{"compound": "gray selenium (Se)", "system": "at 1 gigapascals", "method": "HSE06@PBE", "computed minimum direct band gap [eV]": 0.912, "observed": "Se (P3221) at ambient pressure: smallest direct gap 1.95 eV (at an unstated temperature)"}
{"compound": "BiAsSeTe2", "system": "2D sheet", "method": "hybrid DFT (HSE06)", "valence band maximum below the vacuum level [eV]": 5.30}
{"compound": "sodium bismuth disulfide", "space_group": "#141", "system": "under biaxial strain of -2% in the (001) plane", "method": "DFT-PBEsol", "hole effective mass (harmonic mean over directions) [m₀]": 0.101, "E(ε) − E(0) [meV per atom]": 10.47, "average of the two in-plane principal stresses (tension taken as positive) [GPa]": -3.701}
{"compound": "AgAsS2", "space_group": "#148", "system": "+2% biaxial strain parallel to (0001), zero out-of-plane strain", "method": "PBE+D4", "computed minimum direct band gap [eV]": 1.368, "observed": "unstrained AgAsS2 (phase not stated): smallest direct gap 2.14 eV (293 K, photoconductivity spectral maximum)"}
{"compound": "GeSc2S2Te2", "space_group": "R3m", "method": "rev-vdW-DF2", "cell volume per atom [A^3/atom]": 26.1}
{"compound": "NbTaYLaO8", "space_group": "#3", "system": "under biaxial strain of +1.5% in the (001) plane", "method": "DFT (r2SCAN)", "computed band gap [eV]": 3.98}
{"compound": "Al2CS", "space_group": "#160", "system": "uniaxial strain ∥ [11-20]: +2%, transverse dimensions constant", "method": "DFT (LDA)", "E(ε) − E(0) [meV per atom]": 3.839, "uniaxial stress σ (positive in tension) [GPa]": 4.444}
{"compound": "Nb2Se3Te", "system": "2D sheet, ε_biax = +1% in plane", "method": "DFT-PBE", "average nearest-neighbor distance [angstrom]": 2.645, "separation of the outermost nuclei along the surface normal [angstrom]": 3.563, "shortest Se–neighbor distance in the first coordination shell [angstrom]": 2.601, "first-shell Se bond distance (max.) [angstrom]": 2.640}
{"compound": "Fe2LuO4", "space_group": "#12", "system": "under biaxial strain of -1% in the (001) plane", "method": "DFT-PBE", "maximum local spin moment [Bohr magnetons]": 3.579, "E(ε) − E(0) [meV per atom]": 2.002, "average of the two in-plane principal stresses (tension taken as positive) [GPa]": -2.181}
{"compound": "PbSnSTe", "space_group": "Cm", "method": "DFT-PBEsol", "computed band gap [eV]": 0.00}
{"compound": "CdMgF4", "space_group": "#65", "system": "under biaxial strain of +1.5% in the (010) plane", "method": "DFT-PBE", "computed band gap [eV]": 3.97}
{"compound": "AlTi3N4", "space_group": "#166", "method": "MACE-MPA-0 (machine-learned potential)", "lowest zone-center optical phonon frequency (negative if imaginary) [cm⁻¹]": 127.8}